Sr₂ZrTaO₆ (P4/mmm) / PET-OMat-S (machine-learned potential) / elastic constant C44: 51.17 GPa
delafossite ScAgO2 (R-3m) / SevenNet-l3i5 (machine-learned potential) / elastic constant C44: 9.92 GPa / Poisson's ratio (Hill average): 0.379
ScFeAl2O6 (P-3m1) / PET-OMat-S (machine-learned potential) (remark: not the ground state) / elastic constant C44: 126.3 GPa
NbSi₆C₇ (R3m) / MACE-MPA-0 (machine-learned potential) / elastic constant C44: 108.9 GPa / Poisson's ratio (Hill average): 0.239 / longitudinal speed of sound in a polycrystal: 10.10 km/s / transverse speed of sound in a polycrystal: 5.915 km/s / elastic Debye temperature: 874.3 K
Cu3Au-type TiZn₃ / rev-vdW-DF2 / elastic constant C44: 76.67 GPa / Poisson's ratio (Hill average): 0.312 / longitudinal speed of sound in a polycrystal: 4.890 km/s / transverse speed of sound in a polycrystal: 2.557 km/s / elastic Debye temperature: 347.0 K
In₆GaP₇ (R3m) / GFN1-xTB (tight binding) / elastic constant C44: 23.74 GPa / Poisson's ratio (Hill average): 0.330 / Vickers hardness (empirical estimate): 3.992 GPa / longitudinal speed of sound in a polycrystal: 4.824 km/s / transverse speed of sound in a polycrystal: 2.432 km/s / elastic Debye temperature: 274.5 K
ZrZn₃ (Pm3̄m) / WC / elastic constant C44: 77.30 GPa / Poisson's ratio (Hill average): 0.298 / longitudinal speed of sound in a polycrystal: 4.883 km/s / transverse speed of sound in a polycrystal: 2.621 km/s / elastic Debye temperature: 345.1 K
HfZrNbN₃ (P3m1) / PET-MAD-S 1.6 (machine-learned potential) / elastic constant C44: 162.0 GPa
fcc copper / DFT (PBE) / elastic constant C44: 79.14 GPa / Poisson's ratio (Hill average): 0.338 / longitudinal speed of sound in a polycrystal: 4.869 km/s / transverse speed of sound in a polycrystal: 2.409 km/s / elastic Debye temperature: 352.0 K [experiment: C44 = 75.4 GPa (at room temperature, by averaging published measurements, on single crystals), Poisson's ratio = 0.33 (polycrystal, cast), longitudinal speed of sound = 5 km/s (298 K), transverse speed of sound = 2.325 km/s (polycrystal, 295 K), Debye temperature = 343 K (compiled low-temperature limit)]
hcp magnesium (P6₃/mmc) / MACE-MPA-0 (machine-learned potential) / elastic constant C44: 18.24 GPa / Poisson's ratio (Hill average): 0.289 / longitudinal speed of sound in a polycrystal: 5.979 km/s / transverse speed of sound in a polycrystal: 3.256 km/s / elastic Debye temperature: 381.6 K [experiment: C44 = 16.3 GPa (hexagonal, single crystal, 298 K, adiabatic), Poisson's ratio = 0.29 (isotropic), longitudinal speed of sound = 5.77 km/s (polycrystal, 295 K), transverse speed of sound = 3163 m/s, or 3.163 km/s (293 K), Debye temperature = 330 K (hexagonal)]
ScAlN₂ (P3m1), in the unit cell of InAlN₂ / SevenNet-0 (machine-learned potential) / elastic constant C44: 50.57 GPa / Poisson's ratio (Hill average): 0.288 / longitudinal speed of sound in a polycrystal: 8.174 km/s / transverse speed of sound in a polycrystal: 4.462 km/s / elastic Debye temperature: 626.2 K
LuFe2B2C (I4/mmm) / PET-OMat-S (machine-learned potential) / elastic constant C44: 55.51 GPa / Poisson's ratio (Hill average): 0.296 / longitudinal speed of sound in a polycrystal: 5.902 km/s / transverse speed of sound in a polycrystal: 3.178 km/s / elastic Debye temperature: 478.4 K
Mg₂GeSiO₆ (R3) / SevenNet-0 (machine-learned potential) / elastic constant C44: 75.47 GPa / Poisson's ratio (Hill average): 0.274 / longitudinal speed of sound in a polycrystal: 8.416 km/s / transverse speed of sound in a polycrystal: 4.695 km/s / elastic Debye temperature: 732.6 K
Ni₂Al₅ (P6₃/mmc) / SevenNet-l3i5 (machine-learned potential) / elastic constant C44: 41.61 GPa / Poisson's ratio (Hill average): 0.353 / longitudinal speed of sound in a polycrystal: 6.224 km/s / transverse speed of sound in a polycrystal: 2.970 km/s / elastic Debye temperature: 410.6 K
Sc₅Al₂N₇ (R3̄m) / PET-OMat-S (machine-learned potential) / elastic constant C44: 140.6 GPa
Cu₅Co₃ (P6̄m2) / EAM (force field) / elastic constant C44: 15.86 GPa / Poisson's ratio (Hill average): 0.435 / longitudinal speed of sound in a polycrystal: 4.408 km/s / transverse speed of sound in a polycrystal: 1.499 km/s / elastic Debye temperature: 217.0 K
CsPbClBr2 (P4/mmm) / PET-OMAD-S (machine-learned potential) / elastic constant C44: 3.39 GPa
Cu₂AlGaO₄ (P3̄m1) / MACE-MPA-0 (machine-learned potential) / elastic constant C44: 35.18 GPa / Poisson's ratio (Hill average): 0.314 / longitudinal speed of sound in a polycrystal: 6.562 km/s / transverse speed of sound in a polycrystal: 3.418 km/s / elastic Debye temperature: 514.1 K
Cd₂PbGeO₆ (R3) / PET-OMat-S (machine-learned potential) / elastic constant C44: 54.06 GPa
HfNb3O8 (R-3m) / MACE-MPA-0 (machine-learned potential) / elastic constant C44: 122.2 GPa
NbPbS₂ (P6₃/mmc) / DFT (r2SCAN) / elastic constant C44: 7.62 GPa / Poisson's ratio (Hill average): 0.336
Zn₂SeTe (P3m1) / MACE-MPA-0 (machine-learned potential) / elastic constant C44: 18.30 GPa / Poisson's ratio (Hill average): 0.306 / longitudinal speed of sound in a polycrystal: 3.847 km/s / transverse speed of sound in a polycrystal: 2.035 km/s / elastic Debye temperature: 226.5 K
PbTi₂SnO₆ (Fm3̄m) / DFT (PBEsol) / elastic constant C44: 95.18 GPa
GaN (gallium nitride) (P6₃/mmc), under 10 GPa / PET-OMat-S (machine-learned potential) / elastic constant C44: 111.7 GPa
HfNiGe (F4̄3m) / DFT (PBE) / elastic constant C44: 85.52 GPa / Poisson's ratio (Hill average): 0.260 / longitudinal speed of sound in a polycrystal: 4.979 km/s / transverse speed of sound in a polycrystal: 2.837 km/s / elastic Debye temperature: 366.1 K
CoHg₅O₆ (P3m1) / CHGNet 0.3.0 (machine-learned potential) (remark: doubtful: it relaxed to a cell whose proportions differ from the given one's by over 8%) / elastic constant C44: 15.43 GPa / Poisson's ratio (Hill average): 0.438 / longitudinal speed of sound in a polycrystal: 3.505 km/s / transverse speed of sound in a polycrystal: 1.166 km/s / elastic Debye temperature: 153.3 K
InGa₂Sb₃ (P3m1) / PET-OMat-S (machine-learned potential) / elastic constant C44: 19.31 GPa / Poisson's ratio (Hill average): 0.263 / Vickers hardness (empirical estimate): 3.391 GPa / longitudinal speed of sound in a polycrystal: 3.623 km/s / transverse speed of sound in a polycrystal: 2.055 km/s / elastic Debye temperature: 213.7 K
MoSi₃C₄ (P3m1) / MACE-MPA-0 (machine-learned potential) / elastic constant C44: 76.78 GPa
KSr2AsCl2 (P-6m2) / PET-MAD-S 1.6 (machine-learned potential) / elastic constant C44: 11.47 GPa / Poisson's ratio (Hill average): 0.302 / longitudinal speed of sound in a polycrystal: 3.682 km/s / transverse speed of sound in a polycrystal: 1.961 km/s / elastic Debye temperature: 206.1 K
TiCrC2 (R-3m) / PET-OMat-S (machine-learned potential) / elastic constant C44: 184.3 GPa
B1 vanadium carbide / DFT-LDA / elastic constant C44: 212.0 GPa / Poisson's ratio (Hill average): 0.217 / longitudinal speed of sound in a polycrystal: 10.51 km/s / transverse speed of sound in a polycrystal: 6.314 km/s / elastic Debye temperature: 1017 K [experiment: Poisson's ratio = 0.22 (cubic)]
LiCaGaAs₂ (P3m1) / PBE+D3 (remark: doubtful) / elastic constant C44: 33.56 GPa / Poisson's ratio (Hill average): 0.229 / longitudinal speed of sound in a polycrystal: 4.733 km/s / transverse speed of sound in a polycrystal: 2.805 km/s / elastic Debye temperature: 334.8 K